Calculated properties

[MACE-MPA-0 (machine-learned potential)] Ir1 Mn2 in Fd-3m: volume = 12.4 Å³/atom
[PET-OMat-S (machine-learned potential)] Cu1 In1 Pb1 S3 in Cmcm: volume = 21.4 Å³/atom
[DFT-PBEsol] Ca2 Ir1 Sm1 in Cmcm: volume = 28.7 Å³/atom
[DFT-PBEsol] Co1 Cu1 Ir1 Ni1 in P3m1: volume = 12.0 Å³/atom
[MACE-MPA-0 (machine-learned potential)] Bi2 Pr1 Zn3 in P-3m1: volume = 24.3 Å³/atom
[DFT-r2SCAN] Cu1 Ru1 Ti1 in I4mm: volume = 13.8 Å³/atom
[DFT-PBEsol] Ag3 Sb1 Te4 in C2/m: volume = 25.5 Å³/atom
[DFT-PBEsol] As2 Ca3 P1 S3 Y3 in Cm: volume = 23.1 Å³/atom
[DFT-r2SCAN] Al1 As1 In1 P1 in P3m1: volume = 24.2 Å³/atom
[DFT-r2SCAN] La2 S1 Sb2 Sc4 in Cm: volume = 26.4 Å³/atom
[DFT-HSE06] Ag6 La1 Si2 in P4/mmm: volume = 18.9 Å³/atom
[rVV10] C10H8N2S in P-1: volume = 10.1 Å³/atom [experimental value: volume = 10.49 Å³/atom (120 K, diffraction)]
[DFT-PBEsol] iridium monoboride in P-6m2: volume = 10.7 Å³/atom
[DFT-PBEsol] Ti3MnFe2 in P4/mmm: volume = 12.6 Å³/atom
[SevenNet-l3i5 (machine-learned potential)] ε-tricobalt nitride, under biaxial strain of -1% in the (11-20) plane: volume = 9.8 Å³/atom
[DFT-PBEsol] Al1 Ga1 In2 Sb4 in Amm2, under biaxial strain of +0.5% in the (001) plane: volume = 31.9 Å³/atom
[DFT-r2SCAN] V9Nb2 in C2/m, at 12 GPa: volume = 13.4 Å³/atom
[SOGGA] Al6 Ga2 Mn1 in P-62m, P-62m-ordered, unlike-pair fraction 67% (remark: not the ground state; doubtful): volume = 14.9 Å³/atom
[DFT-r2SCAN] Ag5 Si1 in Amm2: volume = 16.9 Å³/atom
[DFT-PBEsol] GaScO3 in R3m: volume = 11.6 Å³/atom
[DFT-PBEsol] I1 K1 Ni1 O6 in P312, +1.2% [0001] uniaxial strain: volume = 14.5 Å³/atom
[DFT-r2SCAN] Ag2 B2 S3 Se1 in C2, C2-ordered, unlike-pair fraction 54%: volume = 16.8 Å³/atom
[DFT-r2SCAN] Ba2 O4 Ta1 in I4/mmm, -1.6% [001] uniaxial strain: volume = 15.9 Å³/atom
[EAM (force field)] Ag5Al4 in Immm, +1.2% biaxial strain in the (010) plane: volume = 16.9 Å³/atom